compound & space group & case & functional & remark & calculated bandgap [eV] & measured \\
\hline
HfO2 & Pca21 & -2.25% uniaxial strain along [001] & B1WC & - & 5.86 & unstrained HfO2 (phase not stated): band gap = 5.8 eV (approximate value) \\
tetragonal RbMnSb & P4/nmm & on the lattice of RbMnBi & rev-vdW-DF2+SOC & - & 0.66 & - \\
tetragonal Sc$_{5}$Sb$_{4}$Se & I4/m & - & hybrid DFT (HSE06) & - & 0.00 & - \\
LaPS & Pnma & +3% uniaxial strain along [100], other dimensions held & hybrid DFT (HSE06) & - & 0.73 & - \\
Hf7TiC2N2 & Pmm2 & - & hybrid DFT (HSE06) & - & 0.00 & - \\
orthorhombic Au$_{3}$Cu & Pmmn & - & HSE12s & - & 0.00 & Au3Cu (ordered L1_2, Pm-3m): band gap = 0 eV (metallic, no gap) \\
orthorhombic Ba$_{2}$HfOS$_{3}$ & Immm & - & hybrid DFT (HSE06) & - & 2.61 & - \\
1T-NbS2 & P-3m1 & -2.4% uniaxial strain along [1-100] & rev-vdW-DF2 & - & 0.00 & unstrained NbS2 (P63/mmc): band gap = 0 eV (a metal, no gap) \\
hexagonal HfNi$_{6}$Ge$_{6}$ & P6/mmm & +1.5% biaxial strain in the (0001) plane & hybrid DFT (HSE06) & - & 0.00 & - \\
Ca2MgS3 & P-3m1 & - & DFT (r2SCAN) & - & 2.99 & - \\
cubic ordered KTa$_{0.75}$Nb$_{0.25}$O$_{3}$ & Im-3m & - & r2SCANh & - & 3.16 & - \\
cubic TiCr$_{2}$ & Fd-3m & at 16 GPa & hybrid DFT (HSE06) & - & 0.00 & - \\
Nd2MnReGa2 & P-4m2 & - & DFT (PBEsol) & - & 0.00 & - \\
NaAgS & Cmme & - & DFT (PBEsol) & - & 2.08 & - \\
orthorhombic Co$_{4}$AgFe & Pmm2 & - & PBEsol+DMFT & - & 0.00 & - \\
tetragonal CHN & I4mm & - & rVV10 & - & 6.32 & - \\
tetragonal Cs$_{2}$CuF$_{4}$ & I4/mmm & - & DFT (r2SCAN) & - & 0.00 & - \\
tetragonal AgCuSO$_{4}$ & I-4 & - & hybrid DFT (HSE06) & - & 2.15 & - \\
orthorhombic germanium monoselenide & Pmma & - & hybrid DFT (HSE06) & - & 0.00 & GeSe (orthorhombic, Pnma): band gap = 1.14 eV (single crystal) \\
C6Br4F8N2O6 & P-1 & - & r2SCAN+D3(BJ) & - & 3.29 & - \\
tetragonal Nb$_{3}$P$_{2}$ & P4/mbm & - & r2SCAN+SOC & - & 0.00 & - \\
tetragonal Zr$_{2}$Ti$_{2}$IrCu & P4/mmm & - & DFT (r2SCAN) & - & 0.00 & - \\
monoclinic C$_{8}$H$_{18}$N$_{2}$Te$_{4}$ & C2/m & -1.5% biaxial strain in the (100) plane & HSE12 & - & 1.53 & - \\
cubic Mo$_{4}$GaTe$_{4}$Se$_{4}$ & F-43m & +1.5% biaxial strain in the (001) plane & DFT (r2SCAN) & doubtful: so small a gap may close between the k-points & 0.06 & - \\